First-principles data

- titanium molybdenum silicide (TiMoSi) (space group P31m), substitutional Hf impurity at the Ti site, 1 of 9 replaced: HSE06 hybrid DFT electronic density of states near the Fermi level (within about 0.4 eV) 0.567 states/eV per atom
- TaMo3S6Se2 (space group P-6m2), substitutional As impurity at the S site (site 3 of 3), 1 of 18 replaced: MVS electronic density of states near the Fermi level (within about 0.4 eV) 0.271 states/eV per atom
- Sc4BBi2 (space group I4/mmm): HSE06 hybrid DFT electronic density of states near the Fermi level (within about 0.4 eV) 0.502 states/eV per atom
- Z-phase TaCrN (space group P4/nmm), (100) surface plane, 7.5 Å slab: DFT (PBEsol) average nearest-neighbor distance 2.029 Å, film thickness measured between the outermost atomic centers 6.141 Å, shortest interatomic distance d_min 1.953 Å
- ScFe4Ga (space group F-43m): DFT (PBEsol) electronic density of states near the Fermi level (within about 0.4 eV) 0.843 states/eV per atom, DOS spin polarization near E_F -7.17 %, largest local magnetic moment (spin contribution) 1.653 μB
- strontium palladium phosphide (SrPd2P4) (space group I4/mmm), (100) surface plane, 13.8 Å slab: HSE06 hybrid DFT (remark: doubtful) calculated direct band gap 0.628 eV
- Ti6CSb2 (space group Fm-3m), (111) surface, 19.1 Å film: HSE06 hybrid DFT (remark: doubtful: it includes the strain energy of another functional's geometry) surface energy per unit area 1.4 J m⁻²
- NaCl-type SnSe, (110) surface plane, 6.3 Å slab: DFT (PBEsol) average nearest-neighbor distance 2.891 Å, film thickness measured between the outermost atomic centers 3.983 Å, shortest interatomic distance d_min 2.887 Å
- TaP (space group I41md), neutral N interstitial, 36-atom cell, P-rich: HSE06 hybrid DFT (remark: doubtful: it includes the strain energy of another functional's geometry) defect formation enthalpy ΔH_f 1.9 eV
- ordered Ga0.25Al0.75N (space group P-4m2), substitutional Cd impurity at the Al site (site 2 of 2), 1 of 24 replaced: HSE06 hybrid DFT calculated width of the largest electronic gap close to E_F 3.665 eV, calculated HOMO-LUMO energy gap ΔE_HL 0.225 eV, net spin magnetic moment per cell 1 μB, largest local magnetic moment (spin contribution) 0.175 μB; vs expt.: Ga0.25Al0.75N (alloy, wurtzite, P63mc): band gap = 5.25 eV (film, 300 K, deep-UV photoluminescence)
- HfVGe (space group P4/nmm), (001) surface, 21.6 Å film: WC (remark: doubtful: it includes the strain energy of another functional's geometry) surface energy per unit area 2.4 J m⁻²
- FeTa2S6 (space group C2/m), neutral Ta vacancy, 27-atom cell: PBEsol+DMFT largest long-lived d-shell local moment in the paramagnetic state 2.121 μB, maximum instantaneous local moment of a d shell 2.439 μB
- ZrMoSi (space group Pnma), (100) surface, 3.5 Å film: r2SCAN meta-GGA surface energy per unit area 2.7 J m⁻²
- Ru-Co-Cu-Al compound RuCo2CuAl4 (space group P4/mmm), neutral Co-site vacancy (site 1 of 2), 32-atom supercell, referenced to the pure elements: DFT (PBEsol) defect formation enthalpy ΔH_f 1.1 eV
- Ca2Ta2O7 (space group C2/m): HSE06 hybrid DFT volume per atom 16 Å³/atom; vs expt.: Ca2Ta2O7 (Fd-3m): volume = 12.67 Å³/atom (diffraction)
- In-Y-Zn compound InYZn (space group P-62m): OFR2 (remark: doubtful: it includes the strain energy of another functional's geometry) E_form -0.5 eV atom⁻¹
- calcium cadmium iodide (Ca2CdI6) (space group C2/m): HISS calculated direct band gap 3.947 eV
- RbHoS2 (space group R-3m), (11-20) surface, 4.0 Å film: r2SCAN meta-GGA (remark: not the ground state) largest local magnetic moment (spin contribution) 3.959 μB
- Hf2Ir2Co2InGa (space group P-4m2): DFT (PBEsol) electronic density of states near the Fermi level (within about 0.4 eV) 0.472 states/eV per atom, DOS spin polarization near E_F 23.10 %, largest local magnetic moment (spin contribution) 0.945 μB
- zinc aluminum telluride (Zn3Al2Te6) (space group R3), neutral interstitial Zn, supercell size: 33 atoms: r2SCAN meta-GGA maximum host-atom displacement Δr_max 0.808 Å
- cobalt nickel indium antimonide (CoNi2InSb) (space group P-6m2), (11-20) surface plane, 6.2 Å slab: SevenNet-0 (machine-learned potential) surface energy per unit area 1.0 J m⁻²
- lanthanum cobalt palladium antimonide (LaCoPdSb2) (space group P4/nmm), (110) surface plane, 4.5 Å slab: r2SCAN meta-GGA surface energy per unit area 0.9 J m⁻²
- Ti2MnFePt2Ga2 (space group P-4m2), Cu substituting for Mn, 1 in 4: DFT (PBEsol) electronic density of states near the Fermi level (within about 0.4 eV) 0.469 states/eV per atom, DOS spin polarization near E_F 18.92 %, net spin magnetic moment per cell 4.051 μB, largest local magnetic moment (spin contribution) 1.393 μB
- Co-Fe compound CoFe (space group Pm-3m), (110) surface plane, 4.0 Å slab: HSE12s magnetic moment per atom 2.5 μ_B/atom
- Mg-Mn-Ni compound Mg2MnNi3 (space group P63/mmc), (10-10) surface plane, 4.2 Å slab: HISS (remark: doubtful: it includes the strain energy of another functional's geometry) surface energy per unit area 1.2 J m⁻²
- HfZr2Rh2NiAl3 (space group Amm2), (010) surface plane, 18.2 Å slab: HSE06 hybrid DFT workfunction 3.7 eV
- calcium nickel silicide (CaNiSi3) (space group I4mm): DFT (PBEsol) compression modulus 106 GPa
- nickel copper telluride (NiCuTe) (space group F-43m), (110) surface plane, 10.2 Å slab: HSE06 hybrid DFT calculated band gap E_g 0.0 eV
- zirconium aluminum carbide (Zr4AlC3) (space group P63/mmc), neutral interstitial Zr, supercell size: 48 atoms: DFT-LDA electronic density of states near the Fermi level (within about 0.4 eV) 0.258 states/eV per atom
- Sc3FeSi3 (space group C2/m): r2SCAN meta-GGA unit-cell edge length a 9.857 Å, length of lattice vector b 3.961 Å, lattice constant c 12.78 Å
- Mg-Pt-Zn compound Mg5PtZn4 (space group P4/mmm): r²SCAN+SOC electronic density of states near the Fermi level (within about 0.4 eV) 0.281 states/eV per atom
- LiNbO3-type MgTiO3 (space group R3c), (11-20) surface, 7.6 Å film: HISS conduction band minimum below the vacuum level 3.1 eV